First-principles data

## ordered InGa0.5Al0.5O3 (space group P-6m2, no. 187)
RPBE+D3 results
volume: 11.7 Å³/atom

## scandium indium nitride (Sc2InN3) (space group P4/mmm, no. 123)
DFT-PBEsol results
volume: 11.7 Å³/atom

## PbCdSe2O6 (space group Pm)
DFT-PBEsol results
volume: 14.5 Å³/atom

## magnesium antimonide (Mg3Sb2) (space group P-3m1, no. 164)
PET-OMAD-S (machine-learned potential) results
volume: 25.7 Å³/atom
experiment: volume 26.18 Å³/atom (diffraction)

## intermetallic Ce3Sn (space group Pm-3m, no. 221)
DFT-PBEsol results
volume: 25.7 Å³/atom
experiment: volume 29.90 Å³/atom (diffraction)

## Pb2ZrSnO6 (space group R3m), at 2.5 GPa
PET-OMAD-S (machine-learned potential) results
volume: 13.8 Å³/atom

## In2GaPSb2 (space group I-4m2, no. 119), -1% uniaxial strain parallel to [001]
PET-OMAD-S (machine-learned potential) results
volume: 29.2 Å³/atom

## ordered Ge0.875Sn0.125 (space group P3m1, no. 156), +3% isotropic strain within the (0001) plane
DFT-PBEsol results
volume: 25.5 Å³/atom

## nickel gold silicide (Ni3AuSi6) (space group R-3m, no. 166)
DFT-PBE results
volume: 14.0 Å³/atom

## ordered Ga0.5Al0.5P0.25Sb0.75 (space group Pm, no. 6)
DFT-PBEsol results
volume: 26.6 Å³/atom

## cubic perovskite CsPbF3, +0.75% uniaxial strain parallel to [001]
DFT-PBEsol results
volume: 22.3 Å³/atom
experiment: unstrained CsPbF3 (Pm-3m): volume 21.77 Å³/atom (diffraction)

## molybdenum vanadium sulfide (Mo3VS8) (space group Pmm2, no. 25)
GFN1-xTB (tight binding) results
remark: doubtful: it relaxed to a cell whose proportions differ from the given one's by over 8%
volume: 17.2 Å³/atom

## potassium zinc phosphide (KZnP) (space group P6_3/mmc, no. 194), -1% isotropic strain within the (0001) plane
revPBE results
volume: 25.5 Å³/atom
experiment: unstrained KZnP (P63/mmc): volume 24.48 Å³/atom (diffraction)

## Ge5Si (space group Imm2, no. 44), +0.75% isotropic strain within the (001) plane
PET-OMAD-S (machine-learned potential) results
volume: 22.4 Å³/atom

## LaScO3 (space group P3m1)
DFT-PBE results
volume: 14.2 Å³/atom
experiment: LaScO3 (Pnma): volume 13.31 Å³/atom (diffraction)

## intermetallic Ag2CoAl (space group P3m1, no. 156), pressurized to 2.5 GPa
CHGNet 0.3.0 (machine-learned potential) results
volume: 15.1 Å³/atom